Calculated properties

[PBE0] CoTiO3 (R-3): a = 5.057 angstrom, c = 13.895 angstrom; vs experimental value: a = 5.052, c = 13.939 Å (diffraction)
[PBE+D3] perovskite YTiO3 (Pnma): a = 5.678 angstrom, b lattice parameter = 7.612 angstrom, c = 5.289 angstrom; vs experimental value: a = 5.672 Å (295 K, X-ray diffraction, on the paper's own axes)
[CAM-B3LYP] orthorhombic Sb2Se3 (Pnma), on the r2SCAN+rVV10 structure: calculated lowest direct bandgap = 3.64 eV; vs experimental value: smallest direct gap = 1.22 eV
[r2SCAN0] hcp Hf (P63/mmc): K_0 = 117 GPa; vs experimental value: bulk modulus = 109 GPa (300 K)